{"formula": "tetragonal SrWO4", "case": "nitrogen substituting for oxygen, 12.5% N-doped", "xc": "PBE0", "remark": "doubtful", "calculated widest gap near the Fermi level [eV]": 2.878}
{"formula": "zinc-blende GaP", "sg": "F-43m", "observed": "band gap 2.26 eV (300 K)", "xc": "PBE+D3(BJ)", "calculated widest gap near the Fermi level [eV]": 1.661, "calculated gap between filled and empty levels [eV]": 1.661}
{"formula": "K2BiNbO6", "sg": "No. 225", "case": "zirconium substituting for bismuth, 1 of 4 replaced", "xc": "RPBE", "remark": "doubtful", "calculated widest gap near the Fermi level [eV]": 0.398}
{"formula": "La2HfWO8", "sg": "No. 7", "xc": "HSE06@PBE", "calculated widest gap near the Fermi level [eV]": 4.697, "calculated gap between filled and empty levels [eV]": 4.697}
{"formula": "AlBNP", "sg": "No. 160", "xc": "PBE+D3(BJ)", "calculated widest gap near the Fermi level [eV]": 0.770, "calculated gap between filled and empty levels [eV]": 0.770}
{"formula": "SnSeS", "sg": "Imma", "case": "neutral S vacancy, 24-atom cell", "observed": "SnSeS (alloy, P-3m1): band gap 1.59 eV (nanostructure, diffuse reflectance)", "xc": "r²SCAN", "calculated widest gap near the Fermi level [eV]": 0.250, "calculated gap between filled and empty levels [eV]": 0.250}
{"formula": "2H-WSe2", "sg": "P63/mmc", "case": "S substituting for Se, 1 in 16", "observed": "WSe2 (P63/mmc): band gap 1.2 eV (n-type)", "xc": "HSE", "calculated widest gap near the Fermi level [eV]": 1.405, "calculated gap between filled and empty levels [eV]": 1.405}
{"formula": "InGa3Te2Se2", "sg": "No. 156", "xc": "PBE+D3(BJ)", "calculated widest gap near the Fermi level [eV]": 0.311, "calculated gap between filled and empty levels [eV]": 0.311}
{"formula": "ZnZrO3", "sg": "No. 161", "xc": "GGA-PBEsol", "calculated widest gap near the Fermi level [eV]": 3.670, "calculated gap between filled and empty levels [eV]": 3.670}
{"formula": "Al2PAs", "sg": "No. 156", "xc": "GGA-PBE", "calculated widest gap near the Fermi level [eV]": 1.374, "calculated gap between filled and empty levels [eV]": 1.374}
{"formula": "ZrMo2O8", "case": "niobium substituting for molybdenum in a sheet, 16.7% Nb-doped", "xc": "GGA-PBE", "remark": "doubtful: the cells may differ in a second way, such as a distortion that only some of them made, so their differences needn't come from the stated change", "calculated widest gap near the Fermi level [eV]": 3.124, "calculated gap between filled and empty levels [eV]": 0.000}
{"formula": "KLiAgI3", "sg": "No. 25", "case": "neutral lithium vacancy defect, calculated in a cell of 24 atoms", "xc": "DFT-LDA", "calculated widest gap near the Fermi level [eV]": 2.711, "calculated gap between filled and empty levels [eV]": 0.000}